crystal; space group; case; theory; remark; calculated band gap [eV]; experiment
zinc blende GaP; F4̄3m, #216; -; PBE0; -; 2.98; band gap 2.24 eV (sphalerite, 298 K)
Na2MoO4; Fd-3m; +0.5% uniaxial strain along [001]; HSE06@PBE; -; 6.33; unstrained Na2MoO4 (Fd-3m): optical gap 4.57 eV (absorption edge from [F(R)hv]^2 plot, UV-Vis diffuse reflectance)
AlB₂N₃; P3̄m1, #164; -; rev-vdW-DF2; -; 0.00; -
Al2SeS; P3m1; +1.6% biaxial strain in the (0001) plane, other dimensions held; PBE+D3(BJ); -; 1.27; -
WS₂; P6₃/mmc, #194; -; HSE06; -; 1.42; band gap 1.35 eV (indirect, bulk)
trigonal Se; P3221; -; HSE06@PBE; -; 1.01; band gap 1.8 eV (hexagonal selenium, quoted experimental value)
Hf₃Zr₃N₄; Cm, #8; uniaxial [001] strain of -2%; PBEsol; -; 0.00; -
Au₅Ag₃Sn₈; P3̄m1, #164; -; r2SCAN; -; 0.00; -
NaLiAg₂In₄S₈; C2, #5; (001)-plane biaxial strain: +4.5%, cell clamped out of plane; PBEsol; -; 0.95; -
HfTi₂N₃; I4/mmm, #139; (001) biaxial strain, ε = +2.25%; PBE; -; 0.00; -
ScGa₄Al₃N₈; Pm, #6; -; HSEsol; -; 3.96; -
ZrN; P6₃/mmc, #194; uniaxial [0001] strain of -0.5%; r2SCAN; -; 0.00; unstrained ZrN (phase not stated): band gap 0 eV (metallic, no gap)
1T-HfS₂; P3̄m1, #164; (0001)-plane biaxial strain: +3%, cell clamped out of plane; GW (G₀W₀@LDA); -; 2.08; HfS2 (P-3m1): band gap 1.96 eV (n-type)
Sn6PbSi3; Cm; -; LAK; -; 0.00; -
In₃GaAl₂Sb₆; Cm, #8; uniaxial [100] strain of +2.4%; PBEsol; -; 0.00; -
TiSi₃O₈; P4̄m2, #115; uniaxial [001] strain of +1%; r2SCAN; -; 4.66; -
ZnGa₂O₄ spinel; -; -; PW91; -; 2.32; -
CrFePd₂P₂; P6̄2m, #189; -; PBE; -; 0.00; -
Au6SnGe; Pmm2; -; PBE; -; 0.00; -
SrLa2P2Cl2; Cc; -; PBEsol; -; 1.03; -
Pb₆Cd₂S₃Se₅; Pm, #6; -; PBEsol; -; 0.41; -
CsRbSn₂Br₆; P4/mmm, #123; (100) biaxial strain, ε = +1%; PBEsol; -; 0.47; -
rock salt YBi; -; -; AM05; -; 0.00; band gap 0 eV (metallic, no gap)
MoSeTe; P6̄m2, #187; (0001) biaxial strain, ε = +2%; GW (G₀W₀@PBE); doubtful; 0.52; -
VSn₂S₆; P3̄m1, #164; (0001)-plane biaxial strain: +2%, cell clamped out of plane; PBE+D3(BJ); -; 0.00; -
ScY₂AlO₆; R3, #146; -; HSE03; -; 5.99; -
Pt2Cu2InAl; P-6m2; -; revPBE; -; 0.00; -
Cs₂SnF₆; Fm3̄m, #225; -; HSE06@PBE; -; 8.20; -
CaGe₂; P6/mmm, #191; keeping the EuGe₂ lattice; PBE; -; 0.00; -
KBBF (KBe2BO3F2); R32; -; GW (G₀W₀@PBE); -; 9.03; optical gap 9.7 eV (7 K, lowest)
Na₃OI; Pm3̄m, #221; (001) biaxial strain, ε = +1.2%; GW (G₀W₀@PBE); -; 3.12; -
SnGe₃Br₈; P6̄m2, #187; (0001) biaxial strain, ε = -1.5%; HSE06@PBE; -; 2.12; -